Computed values

1. alpha-GaGeTe: rev-vdW-DF2 ΔEf -0.22 eV atom⁻¹
2. MnCo2As (Cmcm): r²SCAN largest site-resolved magnetic moment 3.82 Bohr magnetons, magnetisation μ0M 0.00 T, abs((N_↑ − N_↓)/(N_↑ + N_↓)) at EF 0.0 %, min(E_non-FM) − EFM -23 meV per magnetic atom
3. BaCoTeO6 (P6322): r2SCAN+U average volume per atom 14.4 Å3/atom
4. Tl4MoO5 (P31c): r²SCAN magnetization M 0.00 μ_B/atom
5. Li4PtCdGe2 (R3m): r²SCAN G 34 GPa, Young's modulus (Y) 87 GPa
6. SnSe2 (Fd-3m): GGA-PBE average volume per atom 28.2 Å3/atom [expt.: SnSe2 (P-3m1): volume = 25.73 Å³/atom (diffraction)]
7. TiMo2N3 (P63/mmc): GGA-PBE average volume per atom 10.0 Å3/atom
8. Bi2ScU3Te3 (P63/mcm): the free ion's multiplets μ_eff (free f ion, 300 K) 3.8 Bohr magnetons
9. Mo3Ru3H4 (P3m1): r²SCAN G 162 GPa, Young's modulus (Y) 411 GPa
10. IrTeBr (Pmmn): HSE computed minimum direct energy gap 0.25 eV
11. Hf2AlH (I4/mcm): r²SCAN average volume per atom 15.5 Å3/atom
12. PrMg2Zn4 (P4/nmm): r²SCAN mass density 5.58 g cm⁻³, electronic DOS g(EF) 0.386 per eV per atom